First-principles data

MACE-MPA-0 (machine-learned potential) run on RuFe₂Pd (P4/mmm) (remark: not the ground state) finished: V/N = 13.7 A^3/atom
MACE-MPA-0 (machine-learned potential) run on SnSiO₄ (I4₁md), +1% strain applied along the [001] axis finished: V/N = 10.3 A^3/atom
PET-OMat-S+D3(BJ) (machine-learned potential) run on K₂NiAs₂ (Cmcm), biaxially strained by +2.4% in the (100) plane finished: V/N = 25.9 A^3/atom [experimental value: unstrained K2NiAs2 (Cmcm): volume = 26.32 Å³/atom (diffraction)]
GFN1-xTB (tight binding) run on Al₂PAs (Pm) finished: V/N = 21.5 A^3/atom
DFT (PBE) run on Cr₃FeO₆ (R3) finished: V/N = 9.9 A^3/atom
DFT (PBEsol) run on Na₂FeO₃ (Cmc2₁) finished: V/N = 14.0 A^3/atom
DFT (PBE) run on TaTiN (P4/nmm) finished: V/N = 12.7 A^3/atom
PET-OMat-S (machine-learned potential) run on BeSe (P63/mmc) finished: V/N = 14.9 A^3/atom
PET-OMat-S (machine-learned potential) run on Fe2PtNi (P2/m), -0.75% biaxial strain in the (001) plane finished: V/N = 12.6 A^3/atom
SevenNet-0 (machine-learned potential) run on L12 Cu₃Al finished: V/N = 12.5 A^3/atom
PBE+SOC run on Cu finished: V/N = 11.8 A^3/atom [experimental value: volume = 11.81 Å³/atom (diffraction)]
DFT (PBE) run on InB₂N₂P (P3m1) finished: V/N = 11.4 A^3/atom